First-principles data

NbZrSi [P4/nmm] | DFT (r2SCAN) | compression modulus 158 GPa
AlIn2N3 [Imm2] | DFT (r2SCAN) | compression modulus 161 GPa
BiSc3(BO3)4 [R3] | DFT (r2SCAN) | compression modulus 141 GPa
ScHfRe3Al [R3m] | DFT (r2SCAN) | compression modulus 213 GPa
B20 FeGe | DFT (r2SCAN) | compression modulus 106 GPa [experiment: bulk modulus 135 GPa (cubic B20, 230 K, high-pressure synchrotron powder diffraction)]
TiCdLi2Te4 [I-42m] | r2SCAN+rVV10 | compression modulus 29 GPa
Th2Ge2AsTe [P4/nmm] | DFT (r2SCAN) | compression modulus 84 GPa
V6N7 [P-6m2] | DFT (r2SCAN) | compression modulus 343 GPa